formula	space group	theory	result	expt.
AlIr3Li2Ta2	#160	DFT (PBE)	computed least direct gap 0.51 eV	-
alpha-cobalt metavanadate	-	r²SCAN+U+rVV10	volume 10.8 Å³ per atom	CoV2O6 (C2): volume 11.12 Å³/atom (diffraction)
Ni3PdO4	R-3m	r²SCAN+U	net magnetic moment 0.00 μB per atom	-
B2 barium selenide	-	HSEsol	formation energy -2.15 eV per atom	BaSe (Fm-3m): formation enthalpy -89 kcal/mol (298.15 K)